UBiTe (uranium bismuth telluride) (P4/nmm), ε_biax = +1% in the (001) plane | PBEsol | net spin moment: 0.89 μB/atom [lab value: unstrained UBiTe (P4/nmm): saturation moment per atom = 0.7333 μB (single crystal, along c, 2 K, VSM magnetisation against field)]
intermetallic Fe2Co5 (Immm) | PBEsol | net spin moment: 1.84 μB/atom
MnFeIr2Co2In2 (P-4m2) | r²SCAN | net spin moment: 1.24 μB/atom
intermetallic Zn5MnPt6 (Immm) | r2SCAN+rVV10 (remark: not the ground state) | net spin moment: 0.37 μB/atom
CuMn2O4 (copper manganese oxide) (Fd-3m), parallel spins | SOGGA11 | net spin moment: 0.71 μB/atom
intermetallic TiCrIrZn (F-43m) | optB88-vdW | net spin moment: 0.73 μB/atom
Na6Fe2O5 (Cm) | PBEsol | net spin moment: 0.00 μB/atom
Mn2Al3Ga3 (Cmm2) | r²SCAN | net spin moment: 0.52 μB/atom
intermetallic Ni2Pd8Ga (C2/m), AFM, alternating (110) planes | OFR2 | net spin moment: 0.00 μB/atom
V3Zn (Pm-3m), spins alternating (111) planes | optB88-vdW (remark: doubtful) | net spin moment: 0.00 μB/atom
intermetallic Fe7Co (Fm-3m) | r²SCAN | net spin moment: 2.67 μB/atom
FeBi2O6 (iron bismuth oxide) (Pnnm) | SCAN+rVV10 | net spin moment: 0.23 μB/atom
intermetallic Co4AuSn5 (P4/mmm), at the lattice parameters of Co4AuGa5 | WC | net spin moment: 0.00 μB/atom
Co8Fe4SnSi3 (cobalt iron tin silicide) (Pm-3m) | r2SCAN-L | net spin moment: 1.43 μB/atom
Mn2MoN (manganese molybdenum nitride) (R3m), (11-20) biaxial strain, ε_∥ = +2%, ε_⊥ = 0 | HISS (remark: doubtful: the cells may be in different spin or electronic states, so their differences needn't come from the stated change) | net spin moment: 1.71 μB/atom
Ce2CuRh5B2 (cerium copper rhodium boride) (I4/mmm) | PBEsol | net spin moment: 0.04 μB/atom